Simulation summary

crystal	space group	system	expt.	method	calculated minimum direct energy gap [eV]
InGaN2	P-4m2	-2% biaxial strain in the (100) plane	In0.5Ga0.5N (alloy, wurtzite, P63mc): band gap 1.75 eV (film, 295 K, optical absorption)	SCAN0	2.274